DFT results

## monoclinic ordered Ag2Si0.5Ge0.5Se0.5S2.5 (Cm, No. 8)
r²SCAN results
mean Se NN distance: 2.402 Å
mean S NN distance: 2.150 Å

## monoclinic Sc3HfZr2Ni6 (C2/m, No. 12), +2% biaxial strain in the (001) plane
PBEsol+DMFT results
highest long-lived on-site d-electron moment in the paramagnetic (PM) phase: 0.071 μ_B
highest instantaneous on-site magnetic moment of the d electrons: 1.038 μ_B
ratio of the quasiparticle effective mass to the band mass: 1.157

## cubic NbO2 (Pa-3, No. 205)
r²SCAN results
formation energy per atom: -2.55 eV atom⁻¹
experimental value: NbO2 (I41/a): formation enthalpy -2.746 eV/atom (298 K)

## rhombohedral Ba2AgCu (R3m, No. 160)
HISS results
softest optical mode frequency at q = 0 (negative if unstable): 46.12 1/cm

## triclinic Sr2Al2Si2P5N (P1, No. 1)
TPSS results
remark: doubtful: it includes the strain energy of another functional's geometry
excess enthalpy over a mechanical mixture of P21 SrAlSiN3 and P21 SrAlSiP3: 27.98 meV atom⁻¹

## orthorhombic ReRh2 (Cmcm, No. 63), at 7.5 GPa
vdW-DF-cx results
density of electronic states g(E) within roughly 0.2 eV on either side of the Fermi level: 0.623 states/eV per atom

## L12 Au3Cu, -3% uniaxial strain along [111]
r²SCAN results
softest optical mode frequency at q = 0 (negative if unstable): 74.23 1/cm

## rhombohedral Si3Te4 (R-3m, No. 166)
r²SCAN+rVV10 results
remark: doubtful
density of electronic states g(E) within roughly 0.2 eV on either side of the Fermi level: 0.452 states/eV per atom

## ZnLaPtAu (R3m)
HSE12s results
density of electronic states g(E) within roughly 0.2 eV on either side of the Fermi level: 0.372 states/eV per atom
average Fermi velocity: 7.074 10⁵ m/s

## trigonal Ga4NP2Sb (P3m1, No. 156)
MACE-MPA-0 (machine-learned potential) results
formation energy per atom: -0.13 eV atom⁻¹

## tetragonal Ti2Li (I4/mmm, No. 139), on the lattice of Ti2Ag
HSE results
softest optical mode frequency at q = 0 (negative if unstable): 251.7 1/cm

## tetragonal Cu5AgSi (P4/mmm, No. 123)
GGA-PBEsol results
formation energy per atom: 0.06 eV atom⁻¹

## monoclinic MgZn5S2Se4 (Cm, No. 8), -0.5% uniaxial strain along [001]
HSE03 results
calculated electronic band gap: 2.55 eV

## triclinic ordered BaGaTa0.5Nb0.5O5 (P-1, No. 2), +1.2% biaxial strain in the (001) plane
PET-OMAD-S (machine-learned potential) results
strain energy per atom: 1.790 meV atom⁻¹
average in-plane stress (tensile positive): 1.705 GPa

## rhombohedral SnPb3S3Se (R3m, No. 160)
r²SCAN results
hole effective mass mh* harmonically averaged over directions: 0.120 m0

## monoclinic Sr2Sc2O5 (C2/m, No. 12), on the lattice of Ba2Sc2O5
r²SCAN results
static dielectric constant: 22.3

## tetragonal SbVO4 (I41/amd, No. 141)
GGA-PBEsol results
remark: doubtful
electron effective mass: 0.81 m0

## trigonal Cd2ZnTe3 (P3m1, No. 156)
SCAN results
calculated electronic band gap: 0.94 eV

## tetragonal FePdAl2 (P4/mmm, No. 123)
r²SCAN results
softest optical mode frequency at q = 0 (negative if unstable): 148.7 1/cm

## tetragonal Ca4AuCu (I422, No. 97)
vdW-DF3-opt2 results
density of electronic states g(E) within roughly 0.2 eV on either side of the Fermi level: 0.737 states/eV per atom

## rhombohedral BaGa (R-3m, No. 166)
PET-OMat-S (machine-learned potential) results
mean atomic volume: 40.2 Å^3/atom

## monoclinic ordered Na1.5Rb0.5AgBi (Pm, No. 6)
GGA-PBEsol results
formation energy per atom: -0.24 eV atom⁻¹

## tetragonal WMo2Pt (P42/mmc, No. 131)
LDA results
density of electronic states g(E) within roughly 0.2 eV on either side of the Fermi level: 0.932 states/eV per atom

## YLiSe2 (P-3m1)
LDA results
electron effective mass: 0.47 m0

## monoclinic Hf2ZrTi3N6 (C2/m, No. 12)
GGA-PBEsol results
softest optical mode frequency at q = 0 (negative if unstable): 101.0 1/cm

## γ-MgH2, started as Pbcn
PET-OMAD-S (machine-learned potential) results
mean atomic volume: 9.8 Å^3/atom
experimental value: MgH2 (P42/mnm): volume 10.27 Å³/atom (diffraction)

## monoclinic EuSrSb2As2 (Pm, No. 6)
r²SCAN results
mean atomic volume: 28.0 Å^3/atom

## orthorhombic Cu2ZnSnS2Te2 (Fmm2, No. 42), at 2 GPa
HSE results
calculated electronic band gap: 0.52 eV

## rhombohedral Nb2Mn3Si (R-3m, No. 166)
WC results
mean atomic volume: 13.1 Å^3/atom

## Sr2Ag2AsPO8 (Amm2)
r²SCAN+D4 results
mean atomic volume: 14.5 Å^3/atom

## cubic Ir4Mg3In5 (P-43m, No. 215)
r²SCAN results
density ρ: 9.453 g cm⁻³
avg. NN distance rNN: 2.721 Å
length of lattice vector a: 6.289 Å
mean distance d_avg of the 8 nearest atoms from the Ir site: 2.723 Å

## trigonal Zn2SCl2 (P-3m1, No. 164)
optB88-vdW results
mean atomic volume: 19.6 Å^3/atom